[Stillinger-Weber (force field)] hexagonal HgS (No. 186), biaxial ε_∥ = +1.5%, (0001) plane (remark: without LO-TO splitting): top optical phonon = 344 cm⁻¹ [measured: unstrained HgS (P3121): highest zone-centre phonon 342 cm⁻¹ (Raman and infrared spectroscopy)]
[PBEsol] tetragonal Sr2TiZrSe6 (No. 123): volume = 26 Å³ per atom